{"formula": "CuSc₂AsS₂", "sg": "I4̄m2", "xc": "DFT-HSE06", "calculated smallest direct gap [eV]": 2.232}
{"formula": "TiPt₂S₃Se₃", "sg": "P3m1", "case": "on the lattice of HfPt2S3Se3", "xc": "HSE06+D3(BJ)", "calculated band gap [eV]": 0.2}
{"formula": "intermetallic V₂Co", "sg": "I4/mcm", "xc": "rVV10", "volume [Å³ per atom]": 13}
{"formula": "MgZn₃Se₃Te", "sg": "P3m1", "xc": "PET-OMAD-S (machine-learned potential)", "shear modulus (Hill average) [GPa]": 21.33, "Young's modulus (Hill average) [GPa]": 56.53, "elastic constant C11 [GPa]": 84.77, "elastic constant C12 [GPa]": 41.87, "elastic constant C13 [GPa]": 33.12, "elastic constant C33 [GPa]": 98.74}
{"formula": "intermetallic ScRhZnAu", "sg": "Pmmm", "xc": "PET-MAD-S 1.6 (machine-learned potential)", "remark": "without LO-TO splitting", "top optical phonon [cm⁻¹]": 253}
{"formula": "WZrSi2", "sg": "Imm2", "xc": "r2SCAN+D3(BJ)-ATM+SOC", "volume [Å³ per atom]": 16}
{"formula": "hafnium titanium oxide (Hf₂Ti₂O)", "sg": "P4/mmm", "xc": "HSEsol", "calculated band gap [eV]": 0.0}
{"formula": "Pb5SSe3Te", "sg": "R3m", "xc": "DFT-r2SCAN", "density [g/cm³]": 7.958, "mean distance to the nearest neighbour [Å]": 3.079, "lattice constant a [Å]": 4.390, "lattice constant c [Å]": 53.73, "mean distance from the Pb site to its first shell of neighbours [Å]": 3.089}
{"formula": "Sc2InSe", "sg": "R-3m", "xc": "MS-PBEl", "energy of formation [eV per atom]": -1.0}
{"formula": "magnesium zinc oxide (Mg₂Zn₃O₅)", "sg": "I4/mmm", "xc": "DFT-HSE06", "calculated smallest direct gap [eV]": 4.515, "experiment": "Zn0.6Mg0.4O (alloy, wurtzite, P63mc): optical gap 4.35 eV (film, 298 K, direct-gap plot, excitonic edge, barrier layer, optical transmittance)"}
{"formula": "potassium gallium fluoride (KGaF₃)", "sg": "P1̄", "xc": "vdW-DF2", "shear modulus (Hill average) [GPa]": 11.10, "Young's modulus (Hill average) [GPa]": 28.83, "highest zone-centre vibration of the computed cell [cm⁻¹]": 547.7, "Poisson's ratio (Hill average)": 0.299, "longitudinal speed of sound in a polycrystal [km/s]": 3.581, "transverse speed of sound in a polycrystal [km/s]": 1.917}
{"formula": "SnTaF6", "sg": "Fm-3m", "case": "on the lattice of FeTaF6", "xc": "PET-OMat-S (machine-learned potential)", "remark": "without LO-TO splitting", "top optical phonon [cm⁻¹]": 773}
{"formula": "intermetallic SrMgAg₂In₂", "sg": "P3̄m1", "xc": "DFT (LDA)", "density of states within about 0.2 eV of the Fermi level [states/eV per atom]": 0.422}
{"formula": "lutetium silver oxide (LuAgO)", "sg": "P4/nmm", "xc": "DFT-HSE06", "remark": "without LO-TO splitting", "top optical phonon [cm⁻¹]": 564}
{"formula": "cesium gold chloride (Cs₂AuCl)", "sg": "Fm3̄m", "xc": "PET-OMat-S (machine-learned potential)", "energy of formation [eV per atom]": -1.2}
{"formula": "rubidium manganese iodide (Rb₂MnI₄)", "sg": "I4/mmm", "xc": "optB86b-vdW+U", "net moment [μB per atom]": 0.0}
{"formula": "FeTaCSe₂", "sg": "P3m1", "xc": "rVV10", "density of states within about 0.2 eV of the Fermi level [states/eV per atom]": 0.438, "shear modulus (Hill average) [GPa]": 33.90, "Young's modulus (Hill average) [GPa]": 86.31, "elastic constant C11 [GPa]": 192.0, "elastic constant C12 [GPa]": 43.43, "elastic constant C13 [GPa]": 30.03}
{"formula": "Cd3ZnS3Te", "sg": "P3m1", "case": "-1.5% biaxial strain in the (0001) plane", "xc": "DFT-r2SCAN", "lowest optical phonon at the zone centre (negative if imaginary) [cm⁻¹]": 22.58}
{"formula": "MgHfGa2", "sg": "P4/mmm", "xc": "DFT (LDA)", "elastic constant C13 [GPa]": 70.15, "elastic constant C33 [GPa]": 197.7, "elastic constant C44 [GPa]": 67.87, "Poisson's ratio (Hill average)": 0.239, "longitudinal speed of sound in a polycrystal [km/s]": 4.739, "transverse speed of sound in a polycrystal [km/s]": 2.776}
{"formula": "intermetallic Mo₂RhNi", "sg": "P4/mmm", "xc": "r2SCAN+rVV10", "calculated band gap [eV]": 0.0}
{"formula": "ScInS2", "sg": "R-3m", "xc": "DFT-r2SCAN", "energy of formation [eV per atom]": -1.5}
{"formula": "h-BN", "case": "+1.5% uniaxial strain along [1-100]", "xc": "GW (G0W0@r2SCAN)", "calculated smallest direct gap [eV]": 6.493, "experiment": "BN (hexagonal (layered), P63/mmc): smallest direct gap 6.42 eV (film, 300 K, photocurrent excitation spectroscopy)"}
{"formula": "zirconium ruthenium silicide (Zr₂RuSi₂)", "sg": "Immm", "case": "+1% uniaxial strain along [001]", "xc": "DFT-HSE06", "remark": "without LO-TO splitting", "top optical phonon [cm⁻¹]": 443}
{"formula": "AuAgCl6", "sg": "P312", "xc": "DFT-PBEsol", "energy of formation [eV per atom]": -0.3}